Calculated properties

| Crystal | Symmetry | Case | Theory | Remark | Result | experiment |
|---|---|---|---|---|---|---|
| monoclinic ordered Hf$_{0.25}$Zr$_{0.75}$O$_{2}$ | C2/m, no. 12 | - | DFT (LDA) | - | mean electron mass 0.74 electron masses | - |
| rhombohedral double perovskite Ba$_{2}$BiTaO$_{6}$ | - | (0001)-plane biaxial strain: -1% | DFT-r2SCAN | - | hole mass (harmonic mean over directions) 0.403 m_e | - |
| triclinic Li$_{2}$Al$_{2}$SiGe$_{3}$O$_{12}$ | P1, no. 1 | uniaxial [100] strain of +1.6%, laterally clamped | DFT-PBE | - | mean distance to the nearest neighbour 1.768 Å; shortest distance from Ge to its first shell of neighbours 1.717 Å; longest distance from Ge to its first shell of neighbours 1.795 Å | - |
| Li2PtSb | F-43m | - | DFT (LDA) | - | density of states within about 0.2 eV of the Fermi level 0.290 states/eV per atom; mean Fermi velocity 8.446 10⁵ m/s | - |
| rhombohedral Cs$_{4}$ZrSnI$_{12}$ (cesium zirconium tin iodide) | R$\bar{3}$m, no. 166 | (11$\bar{2}$0)-plane biaxial strain: +0.75% | PET-MAD-S 1.6+D3(BJ) (machine-learned potential) | - | energy relative to the unstrained cell 0.122 meV/atom; mean in-plane stress, positive in tension 0.178 GPa | - |
| TaWCo6 | P4/mmm | -0.8% biaxial strain in the (001) plane | DFT-r2SCAN | - | computed band gap 0.0 eV | - |
| hexagonal ordered Ta$_{0.5}$Nb$_{0.5}$C | P$\bar{6}$m2, no. 187 | (0001)-plane biaxial strain: +0.8% | PET-OMat-S (machine-learned potential) | - | volume 13 Å³ per atom | - |
| InGaSeTe | - | atomically thin sheet | DFT-PBE | doubtful | electron affinity 3.9 eV | - |
| GeSi3O8 | P2/m | - | DFT-r2SCAN | - | volume 8 Å³ per atom | - |
| BiInSb2Te6 | R3m | at 2 GPa | PBE+D3(BJ) | - | volume 30 Å³ per atom | - |
| monoclinic TaSi$_{3}$C$_{2}$Ge$_{2}$ | Pm, no. 6 | - | PET-OMat-S (machine-learned potential) | - | volume 15 Å³ per atom | - |
| tetragonal tungsten triselenide | P$\bar{4}$2$_{1}$m, no. 113 | - | DFT-r2SCAN | doubtful: it includes the strain energy of another functional's geometry | energy relative to the P4/ncc structure 345.3 meV/atom | - |
| hexagonal Ru$_{6}$Ge$_{2}$Si | P$\bar{6}$, no. 174 | - | DFT-PBEsol | - | volume 14 Å³ per atom | - |
| rhombohedral AgCuCl$_{2}$ (silver copper chloride) | R3m, no. 160 | - | DFT-PBE | - | lattice constant a 3.932 Å; lattice constant c 20.74 Å; density 4.347 g/cm³; mean distance to the nearest neighbour 2.390 Å; shortest distance from Ag to its first shell of neighbours 2.553 Å; longest distance from Ag to its first shell of neighbours 2.623 Å | - |
| ZnSiO3 | R32 | +2.4% uniaxial strain along [0001] | DFT-PBE | - | volume 9 Å³ per atom | unstrained ZnSiO3 (C2/c): volume = 11.05 Å³/atom (diffraction) |
| trigonal elemental selenium | P3$_{1}$21, no. 152 | uniaxial [0001] strain of +2%, laterally clamped | PBE+D3 | - | energy relative to the unstrained cell 2.648 meV/atom; uniaxial stress, positive in tension 1.719 GPa | - |